DFT results

cubic hafnium(IV) nitride, under biaxial strain of +3% in the (110) plane / DD-r2SCANH+SOC / calculated direct band gap 1.864 eV [experiment: unstrained Hf3N4 (I-43d): band gap 2.05 eV (soft X-ray absorption and emission spectroscopy)]
C₁₀H₁₆O₅ (P1), pressure: 2 GPa / HSE06+D3 / calculated direct band gap 7.461 eV
C₁₁H₁₂FIN₄O₃ (P1), pressure: 2 GPa / vdW-DF3-opt1 / calculated direct band gap 2.847 eV
C9H6FeO8 (P-1), at 1 GPa / LDA / calculated direct band gap 2.228 eV
Al₂SeSCl₂ (Pm) / HSE06+D3 / calculated direct band gap 4.703 eV / median ħω of optical transitions 8.876 eV
Ca₃Al₃Si₂TaO₁₄ (P321) / GW (G₀W₀@HSE06) / calculated direct band gap 7.824 eV
Sr₂YBiO₂Te₃ (Cm) / HSE06 / calculated direct band gap 2.581 eV
C₁₀H₆O₆ (C2/c) / r2SCAN+D3(BJ) / calculated direct band gap 2.546 eV